DFT (PBE) gives Mn2Pt3Si2 (space group Pbam) a net moment of 1.14 μB per atom. hybrid DFT (HSE06) predicts that β-ZrNI has a calculated smallest direct gap of 2.741 eV. DFT (PBEsol) predicts that a sheet of AuBr (+3% uniaxial strain in its plane, at right angles to a shortest lattice vector) has an ionization potential of 5.29 eV. DFT (PBEsol) predicts that Ag6NBr3 (space group Fm-3m) has an energy of formation of 0.24 eV per atom. DFT (r2SCAN) gives RuCo2NiSi8 (space group Cmmm) a volume of 13.3 Å³ per atom. MEAM (force field) gives Fe3Co3Ni2 (space group Pmmm) (at 6 GPa) a volume of 11.0 Å³ per atom. DFT (r2SCAN) predicts that strontium hafnium zirconium oxide (Sr2HfZrO6) (space group Fm-3m) has a volume of 14.1 Å³ per atom. When Ga3AlN4 (alloy, P63mc) is measured, the band gap is 3.95 eV (film, 106 nm, 300 K, spectroscopic ellipsometry). r2SCAN+D3(BJ) gives gallium aluminum nitride (Ga3AlN4) (space group Pm) a calculated smallest direct gap of 2.951 eV. Experiment gives CsLiMoO4 (F-43m) a highest zone-centre phonon of 925 cm⁻¹ (single crystal, stimulated Raman scattering). SevenNet-l3i5 (machine-learned potential) gives cubic CsLiMoO4 (remark: without LO-TO splitting) a top optical phonon of 905 cm⁻¹. DFT (PBE) gives LiNiSn2 intermetallic (space group P-3m1) a lowest optical phonon at the zone centre (negative if imaginary) of 114.8 cm⁻¹. DFT (PBE) predicts that Al2BN3 (space group P63mc) has a volume of 9.1 Å³ per atom. DFT (PBEsol) gives an ultrathin sheet of AgGaSSe a mean distance to the nearest neighbour of 2.417 Å, a height between the outermost atoms of 4.021 Å, a lattice constant a of 3.946 Å and a mean distance from the Ag site to its 4 nearest neighbours of 2.362 Å. r2SCAN+D3(BJ) gives tin copper oxide (SnCuO2) (space group P4mm) (remark: doubtful) a density of states within about 0.2 eV of the Fermi level of 0.272 states/eV per atom. DFT (r2SCAN) gives Co4N (space group Pm-3m) (spins ferromagnetic) a net moment of 1.33 μB per atom. DFT (LDA) gives lanthanum scandium aluminum nitride (LaSc2AlN4) (space group I-4m2) (remark: doubtful: it includes the strain energy of another functional's geometry) an energy of formation of -1.49 eV per atom. BLYP+D3 gives cadmium mercury chloride (CdHgCl4) (space group C2/m) (remark: without LO-TO splitting) a top optical phonon of 242 cm⁻¹. HSE06@PBE predicts that tin silicide (SnSi7) (space group Cm) (remark: doubtful: the step to a band edge, which was taken from another method's bands, may not hold here) has a calculated smallest direct gap of 0.901 eV. DFT (LDA) gives L10 NiCu (+4.5% biaxial strain in the (100) plane) a lowest optical phonon at the zone centre (negative if imaginary) of 167.9 cm⁻¹. DFT (PBEsol) predicts that scandium vanadium aluminum arsenide (ScVAlAs) (space group Pm) has an energy of formation of -0.42 eV per atom. SevenNet-l3i5 (machine-learned potential) predicts that Li8GeO6 (space group R-3) (remark: without LO-TO splitting) has a top optical phonon of 616 cm⁻¹. DFT (PBE) predicts that a sheet of InGaTe2 has a lowest optical phonon at the zone centre (negative if imaginary) of 36.99 cm⁻¹. DFT (PBE) gives an ultrathin sheet of molybdenum telluride (MoTe2) (remark: without LO-TO splitting) a top optical phonon of 286 cm⁻¹. PET-OMat-S (machine-learned potential) gives RuNiCu2 intermetallic (space group Cm) (-1% biaxial strain in the (100) plane) an energy relative to the unstrained cell of 2.792 meV/atom and a mean in-plane stress, positive in tension of -3.771 GPa. DFT (PBEsol) predicts that KNaTa2Se6 (space group P4/mmm) has a density of 5.841 g/cm³, a mean distance to the nearest neighbour of 2.723 Å, a lattice constant a of 5.036 Å, a lattice constant c of 10.06 Å and a mean distance from the Se site to its 2 nearest neighbours of 2.517 Å. PET-OMat-S (machine-learned potential) predicts that Ge3Si3N8 (space group R-3m) has an elastic constant C44 of 186.4 GPa, a Poisson's ratio (Hill average) of 0.180, a Vickers hardness (empirical estimate) of 31.62 GPa, a longitudinal speed of sound in a polycrystal of 10.09 km/s, a transverse speed of sound in a polycrystal of 6.298 km/s and an elastic Debye temperature of 982.1 K. GFN1-xTB (tight binding) predicts that AgCu5Cl6 (space group P3m1) (-0.75% uniaxial strain along [11-20]) has a calculated smallest direct gap of 1.434 eV. MACE-MPA-0 (machine-learned potential) gives Na5Sr2As3 (space group I4/mmm) a shear modulus (Hill average) of 14.38 GPa, a Young's modulus (Hill average) of 36.39 GPa, an elastic constant C11 of 45.29 GPa, an elastic constant C12 of 19.02 GPa, an elastic constant C13 of 16.60 GPa and an elastic constant C33 of 38.97 GPa. DFT (PBE) gives PtCuAl4 (space group I422) an energy of formation of -0.45 eV per atom. optB88-vdW predicts that zirconium platinum nickel germanide (Zr4Pt3NiGe4) (space group R3m) has a mean electron mass of 1.29 electron masses. HSE06@PBE predicts that YAlO3 (space group R32) has a calculated smallest direct gap of 6.164 eV. DFT (r2SCAN) predicts that cesium lithium chromium oxide (Cs2Li2CrO4) (space group P-1) has a largest spin moment on one atom of 1.850 μB. TPSS predicts that HfTiN2 (space group Cm) (remark: doubtful: it includes the strain energy of another functional's geometry) has an energy of formation of -1.82 eV per atom.